Simulation summary

Formula	Symmetry	Case	Functional	Remark	Result	measured
NaHg2	P6/mmm	-	DFT (PBEsol)	doubtful: it includes the strain energy of another functional's geometry	E_form -0.25 eV/atom	formation enthalpy = -75 kJ/mol (at room temperature)
TiMoSe4	Pmma, orthorhombic	isolated sheet, 1 layer	DFT (LDA)	-	vacuum work function 5.79 eV	-